[HSE06+D3(BJ)] HfSn3SSe7 [P3m1], -1.2% biaxial strain in the (0001) plane: theoretical Eg^dir = 1.536 eV, strain energy per atom = 3.293 meV atom⁻¹, avg. in-plane stress (+ = tension) = -1.865 GPa
[DD-PBE0] K3H2F [Immm]: theoretical Eg^dir = 7.239 eV
[WC] PbHgCl6 [R-3, rhombohedral], on the lattice of HgSnCl6: theoretical Eg^dir = 0.730 eV
[evGW@r2SCAN] Ga5P2As2Sb [R3m]: theoretical Eg^dir = 0.904 eV
[DD-r2SCANH+SOC] Mg4SeTe3 [R3m]: theoretical Eg^dir = 3.319 eV
[PBEsol] TiAg2ZnS4 [I-4, tetragonal]: theoretical Eg^dir = 1.408 eV
[PBEsol] HgSc4As4Se [R3m], -3% uniaxial strain along [11-20]: theoretical Eg^dir = 1.092 eV
[vdW-DF-cx] B3 MgTe, +1.6% biaxial strain in the (001) plane: theoretical Eg^dir = 2.340 eV [observed: unstrained MgTe (F-43m): band gap = 3.6 eV]
[GW (G0W0@r2SCAN)] Cd2CaNa2Te4 [C2/m, monoclinic]: theoretical Eg^dir = 2.361 eV
[HSE06] BaBi2Al2O7 [R32], -0.75% biaxial strain in the (0001) plane: theoretical Eg^dir = 4.782 eV, strain energy per atom = 0.902 meV atom⁻¹, avg. in-plane stress (+ = tension) = -1.090 GPa
[OFR2] CdSr2O3 [Imm2, orthorhombic], +1.6% biaxial strain in the (001) plane: theoretical Eg^dir = 1.616 eV
[evGW0@r2SCAN] TiCdO3 [R3c, rhombohedral]: theoretical Eg^dir = 4.188 eV [observed: TiCdO3 (Pnma): band gap = 2.8 eV (powder, diffuse reflectance)]
[r²SCAN] SrBaSeSO8 [P3m1, trigonal], +1% biaxial strain in the (10-10) plane: theoretical Eg^dir = 4.908 eV
[HISS] RbBrF2 [P6_3/mmc, hexagonal], +1% biaxial strain in the (0001) plane: theoretical Eg^dir = 5.561 eV, strain energy per atom = 0.310 meV atom⁻¹, avg. in-plane stress (+ = tension) = 0.179 GPa
[HISS] La3CuSnSe7 [P63], -1.2% biaxial strain in the (0001) plane: theoretical Eg^dir = 2.518 eV
[r2SCAN+D3(BJ)-ATM] yavapaiite-type SrGeP2O8 [C2/m, monoclinic], -1% uniaxial strain along [010]: theoretical Eg^dir = 5.508 eV
[evGW0@r2SCAN] HfBa4Ge3O12 [P4/mmm, tetragonal]: theoretical Eg^dir = 3.745 eV
[evGW0@r2SCAN] CuLa2LiO2S2 [P-4m2, tetragonal], -1.6% biaxial strain in the (100) plane: theoretical Eg^dir = 3.685 eV
[r2SCAN+D3(BJ)] GeSn2S3Se3 [R3, rhombohedral]: theoretical Eg^dir = 1.183 eV
[TASK] Ag2PtPd3S6 [P-3m1, trigonal], at 4 GPa: theoretical Eg^dir = 0.879 eV
[HSE06] HgPb2SeTe2 [P1, triclinic]: theoretical Eg^dir = 1.339 eV
[B1WC] AlScO3 [R-3, rhombohedral]: theoretical Eg^dir = 6.161 eV
[HSE06] Bi2SrO6 [P-31m, trigonal], at 12 GPa: theoretical Eg^dir = 3.186 eV
[PBE0] MgCdS2 [Pmmn]: theoretical Eg^dir = 3.275 eV